Calculated properties

| Formula | Space group | System | Method | Remark | Result | measured |
|---|---|---|---|---|---|---|
| hexagonal cadmium telluride | - | neutral H interstitial, 36-atom cell | DFT (LDA) | - | computed width of the largest electronic gap close to EF 0.488 eV; computed occupied-unoccupied gap 0.000 eV | CdTe (P63mc): band gap = 1.47 eV (film, UV-Vis absorption) |
| Al₂Ge₂O₇ | No. 15 | - | DFT-PBEsol | - | directionally averaged hole effective mass (harmonic mean) 4.442 m_0 | - |
| PdAu2Zn2 | R-3m | (0001) surface, 9.5 Å film | HISS | doubtful | near-Fermi-level density of states (DOS, window half-width ≈ 0.2 eV) 0.191 states/eV per atom | - |
| HgZn3SSe3 | Cm | (010) surface, 10.0 Å film | DFT-HSE06 | - | electron affinity (EA) 3.96 eV | - |
| D019 MoIr₃ | - | substitutional Ti impurity at the Mo site, 1 in 6 | DFT-PBEsol | - | near-Fermi-level density of states (DOS, window half-width ≈ 0.4 eV) 0.542 states/eV per atom | - |
| Hf₂TaSe₆ | - | neutral vacant Se site (next to 3 Hf) in a sheet, 27-atom cell, from the pure elements | rMS-RPBEl | doubtful: it includes the strain energy of another functional's geometry | formation energy 2.61 eV | - |
| CuPN₂ | No. 122 | substitutional Sn impurity at the Cu site, 1 in 8 | DFT-HSE06 | doubtful: it includes the strain energy of another functional's geometry | substitutional energy 5.41 eV | - |
| Rh₂ZnSn₄ | No. 166 | (101̄1) facet, 7.4 Å film | PET-OMat-S (machine-learned potential) | - | surface energy γ 0.67 J/m^2 | - |